Ti2Pd3 (Cmcm): calculated and measured properties

Volume: calculated: GGA-PBEsol 15.07 Å³/atom; CHGNet 0.3.0 (machine-learned potential) 15.49 Å³/atom; PET-OMAD-S (machine-learned potential) 15.02 Å³/atom; MACE-MPA-0 (machine-learned potential) 15.86 Å³/atom; PET-MAD-S 1.6 (machine-learned potential) 15.44 Å³/atom; MEAM (force field) 15.3 Å³/atom; PET-OMat-S (machine-learned potential) 15.72 Å³/atom; EAM (force field) 16.31 Å³/atom; SevenNet-l3i5 (machine-learned potential) 15.82 Å³/atom; HSE 15.35 Å³/atom; SevenNet-0 (machine-learned potential) 15.65 Å³/atom; GGA-PBE 15.73 Å³/atom; r²SCAN 15.41 Å³/atom | measured: 15.33 Å³/atom (diffraction)